Computed values

crystal; symmetry; case; method; remark; result; experiment
B2 ScCd; No. 221; -; AM05; -; "density of states within about 0.2 eV of the Fermi energy 1.110 states/eV per atom; mean magnitude of the group velocity on the Fermi surface 3.122 10⁵ m/s"; -
Na₃SI; No. 221; started as R32; PBEsol+D3; -; volume 28.6 Å³/atom; -
InBNP; No. 187; -; PET-OMAD-S+D3(BJ) (machine-learned potential); doubtful: it relaxed to a cell whose proportions differ from the given one's by over 8%; E_form 0.39 eV per atom; -
KNaH₄N₂; No. 6; -; LDA; -; volume 10.6 Å³/atom; -
LiPt₂CrO₄; No. 129; -; PBE+U; -; maximum atom-resolved spin moment 3.500 Bohr magnetons; -
TiSiC₂; No. 156; P3m1 order with 12% unlike pairs; GGA-PBE; doubtful: it includes the strain energy of another functional's geometry; energy relative to the ordered P63mc structure -56.28 meV/atom; -
InGaAlSb₃; No. 156; -2% uniaxial strain along [1-100]; GGA-PBE; -; volume 32.3 Å³/atom; -
InGaN₂; No. 156; -; GFN1-xTB (tight binding); -; volume 15.0 Å³/atom; -
Ta₂W₂CN₃; No. 44; -1.2% uniaxial strain along [100]; GGA-PBEsol; -; volume 10.4 Å³/atom; -
Mg₆WTeO₁₂; No. 148; -; SevenNet-l3i5 (machine-learned potential); -; bulk modulus B0 123 GPa; -
cubic niobium(IV) carbide; -; -; GGA-PBE; -; "density of states within about 0.2 eV of the Fermi energy 0.371 states/eV per atom; mean magnitude of the group velocity on the Fermi surface 8.029 10⁵ m/s; Hill shear modulus 204.2 GPa; Young's modulus (Voigt–Reuss–Hill average) 500.4 GPa; elastic tensor component C11 671.8 GPa; elastic tensor component C12 119.3 GPa"; shear modulus = 182 GPa, Young's modulus = 580 GPa, C11 = 620 GPa (rock salt, single crystal), C12 = 200 GPa (rock salt, single crystal)
BN (boron nitride); -; two-dimensional (2D) nanosheet; HSE06; -; theoretical Eg 5.62 eV; -
YScGa2N4; P4/mmm; -; PET-OMAD-S (machine-learned potential); -; wavenumber of the lowest-lying optical phonon at the Brillouin zone centre (negative if imaginary) -185.7 cm⁻¹; -
cubic SrTiO3; Pm-3m; +1.6% uniaxial strain along [111]; rSCAN; -; theoretical minimum direct band gap 2.571 eV; unstrained SrTiO3 (cubic perovskite, Pm-3m): smallest direct gap = 3.75 eV
TaSnS4; -; sheet; GGA-PBEsol; -; "mean distance to the closest neighbouring atom 2.480 Å; separation of the outermost nuclei along the surface normal 2.881 Å; cell parameter a 3.485 Å; b-axis lattice constant 6.449 Å; average Ta-site bond length (6 nearest neighbors) 2.466 Å"; -
WReSe4; P-6m2; -; GGA-PBE; -; "density of states within about 0.2 eV of the Fermi energy 0.537 states/eV per atom; spin polarization P close to the Fermi level 24.91 %; maximum atom-resolved spin moment 0.500 Bohr magnetons"; -
TaMoTe₄; -; two-dimensional (2D) nanosheet, +1% biaxial strain in its plane; PET-MAD-S 1.6 (machine-learned potential); -; "strain energy per atom 2.053 meV/atom; average in-plane stress (tensile positive) 0.855 N/m"; -
Li3Ge; Fm-3m; -; GGA-PBEsol; -; E_form -0.33 eV per atom; -
MnFe2NiB2; Fmm2; +5.4% shear strain between [100] and [010]; GGA-PBEsol; -; "density of states within about 0.2 eV of the Fermi energy 0.638 states/eV per atom; spin polarization P close to the Fermi level 8.09 %; maximum atom-resolved spin moment 1.906 Bohr magnetons; strain energy per atom 12.12 meV/atom; shearing stress 8.246 GPa"; -
Heusler Co₂MnSi; No. 225; -; GGA-PBE; -; volume 11.1 Å³/atom; volume = 11.09 Å³/atom (diffraction)
Li5Cl4Br; R-3m; -; r2SCAN+D4; doubtful: it includes the strain energy of another functional's geometry; E_form -2.07 eV per atom; -
NbS₂Cl₂; No. 12; -3.6% uniaxial strain along [001]; PBE+D3(BJ); -; theoretical Eg 1.32 eV; unstrained NbS2Cl2 (C2/m): band gap = 1.89 eV (single crystal, 298 K, indirect, optical absorption)
ScIn₃O₆; No. 146; -3% uniaxial strain along [0001], other dimensions held; GGA-PBEsol; -; "mean distance to the closest neighbouring atom 2.087 Å; distance from indium to the closest atom in its first coordination shell 2.109 Å; longest In–neighbour distance in the first coordination sphere 2.257 Å"; -
Cd₂STe; No. 156; +1.5% biaxial strain in the (0001) plane; PBE+D4; -; wavenumber of the lowest-lying optical phonon at the Brillouin zone centre (negative if imaginary) 31.15 cm⁻¹; -
Hf3Si3N8; R3; -; GGA-PBEsol; -; "wavenumber of the lowest-lying optical phonon at the Brillouin zone centre (negative if imaginary) 83.18 cm⁻¹; average high-frequency dielectric constant 6.666; zero-frequency electronic refractive index (directional average) 2.582; optical birefringence (extraordinary minus ordinary) -0.066"; -
Ta₂Nb₂CuAgAl₁₀; No. 139; +3% biaxial strain in the (001) plane; PET-MAD-S 1.6 (machine-learned potential); -; volume 16.5 Å³/atom; -
Ti₅Al₂C₃; No. 166; +3% biaxial strain in the (0001) plane; LDA; -; "cell parameter a 3.114 Å; lattice parameter c 47.05 Å; D_calc 4.153 g/cm^3; mean distance to the closest neighbouring atom 2.251 Å; distance from carbon to the closest atom in its first coordination shell 2.070 Å; longest C–neighbour distance in the first coordination sphere 2.195 Å"; unstrained Ti5Al2C3 (R-3m): a = 3.064, c = 48.23 Å (powder, X-ray diffraction)
GeSiN2O; Cc; at 6 GPa; PET-OMat-S (machine-learned potential); -; volume 12.3 Å³/atom; -
VReSe₄; -; two-dimensional (2D) nanosheet; WC; -; theoretical Eg 0.99 eV; -
cubic Heusler Mn₃Ga; -; +4.5% uniaxial strain along [110]; GGA-PBE; -; "density of states within about 0.2 eV of the Fermi energy 0.781 states/eV per atom; mean magnitude of the group velocity on the Fermi surface 1.873 10⁵ m/s; maximum atom-resolved spin moment 2.758 Bohr magnetons"; unstrained Mn3Ga (I4/mmm): ordered moment = 2 μB (powder, for Mn, neutron diffraction)
LiAlH4; P-43m; +0.75% biaxial strain in the (110) plane; GGA-PBE; -; "strain energy per atom 0.163 meV/atom; direction-averaged in-plane stress σip (positive for tension) 0.286 GPa"; -
cubic barium plumbate; No. 221; -; GGA-PBE; doubtful; density of states within about 0.2 eV of the Fermi energy 0.120 states/eV per atom; -